Computed values

Formula & Space group & System & expt. & Functional & Remark & Result \\
\hline
SrPbH$_{2}$O$_{2}$ClBr & P3m1 & under uniaxial strain of +0.8% in the [11$\bar{2}$0] direction & - & B1WC & - & computed smallest valence-to-conduction band gap at the same k-point 4.747 eV \\
Ba$_{3}$As$_{2}$O$_{8}$ & R$\bar{3}$m & - & volume 15.63 Å³/atom (diffraction) & MACE-MPA-0 (machine-learned potential) & - & volume 16.3 A^3/atom \\
Ag$_{3}$Co$_{5}$ & Pmm2 & - & - & r²SCAN & doubtful: it includes the strain energy of another functional's geometry & E$_{f}$ 0.39 eV atom⁻¹ \\
Ti$_{4}$N$_{3}$ & I4/mmm & P = 10 GPa & - & rev-vdW-DF2 & - & computed bandgap 0.00 eV \\
Co$_{2}$AlGe & Fm$\bar{3}$m & - & - & rSCAN & - & magnetization M 0.33 μB per atom \\
Ga$_{4}$Al$_{3}$P$_{4}$As$_{3}$ & Imm2 & - & - & r2SCAN+SOC & - & E$_{f}$ -0.58 eV atom⁻¹ \\
barium stannate & R$\bar{3}$m & - & BaSnO3 (cubic, Pm-3m): bulk modulus 146 GPa (ceramic) & SevenNet-0 (machine-learned potential) & - & bulk modulus B$_{0}$ 92 GPa \\
NbCr6Ge6 & P6/mmm & - & - & SOGGA & - & volume 13.2 A^3/atom \\